Computed values

When HgBe4Se5 (mercury beryllium selenide) in No. 4 is calculated with r²SCAN+rVV10, the V/N is 19 A^3/atom.

We ran r²SCAN+U on RbMoO2 (rubidium molybdenum oxide) in No. 166 and found that its magnetic moment is 0.0 μB per atom.

We ran r²SCAN+rVV10 on As2Te6 in No. 199 (spin-restricted) and found that its V/N is 38 A^3/atom.

We ran HSE on SiSe2 in I-42d and found that its magnetic moment is 0.0 μB per atom.

In experiments on MgGeO3 (Pbca), the optical gap is 5.68 eV (polycrystal, 295 K, diffuse reflectance). When MgGeO3 (magnesium metagermanate) in No. 161 is calculated with DD-RSH-CAM with spin-orbit coupling, the calculated bandgap energy is 6.1 eV.

We ran r²SCAN on the (11-20) surface of ZnGaF3 in R-3c and found that its γ_surf is 0.1 J/m^2.

We ran r²SCAN+U on MnAlZrO5 in P21/c and found that its calculated density is 5.11 g/cm³ and its decomposition energy (negative if stable) is 57 meV atom⁻¹.

As measured, Sb2Se3 (Pnma) has a density of 5.81 g/cm³ (300 K) and a cohesive energy of 2.82 eV per atom (heats of formation). We ran r²SCAN+rVV10 on rhombohedral antimony selenide (spin-restricted) and found that its calculated density is 5.87 g/cm³ and its cohesive energy Ec is 3.01 eV per atom.

When HfInPSe6 in No. 11 is calculated with r²SCAN+rVV10, the calculated density is 5.49 g/cm³, the decomposition energy (negative if stable) is 43 meV atom⁻¹ and the cohesive energy Ec is 3.95 eV per atom.

We ran r²SCAN on Pt4Si (platinum silicide) in No. 65 and found that its calculated density is 17.23 g/cm³, its decomposition energy (negative if stable) is 7 meV atom⁻¹, its cohesive energy Ec is 5.95 eV per atom and its density of states at the Fermi energy is 0.49 per eV per atom.

When BiINa2O6 in No. 148 is calculated with r²SCAN+rVV10, the K0 is 112 GPa.

When ScGa2N3 (scandium gallium nitride) in No. 44 is calculated with r²SCAN, the E_f is -0.9 eV per atom.

We ran r²SCAN+rVV10 on SrSn2Se5 in Pccn and found that its calculated density is 5.44 g/cm³, its decomposition energy (negative if stable) is 44 meV atom⁻¹ and its cohesive energy Ec is 3.68 eV per atom.

We ran r²SCAN+rVV10 on Br6Cl3Cs3Sb2 in No. 164 and found that its magnetic moment is 0.0 μB per atom.

We ran HSE on AsCsMn4S3 in No. 84 and found that its magnetic moment is 0.0 μB per atom.

When RuIr11 intermetallic in No. 2 is calculated with r²SCAN, the E_f is 0.0 eV per atom.